First-principles data

## Si3C (space group C2/m, no. 12)
DFT-LDA results
theoretical energy gap: 0.00 eV

## BaZnBO3F (space group P-6, no. 174)
DFT (PBEsol) results
theoretical energy gap: 3.72 eV
experiment: optical gap = 5.56 eV (UV cut-off)

## α-PbO (space group P4/nmm), -3% uniaxial strain along [001]
HSE06 hybrid DFT results
theoretical energy gap: 1.85 eV
experiment: unstrained PbO (litharge (α, tetragonal), P4/nmm): band gap = 1.9 eV

## GaAlS2Se (space group Cm, no. 8)
HSE06 hybrid DFT results
theoretical energy gap: 2.95 eV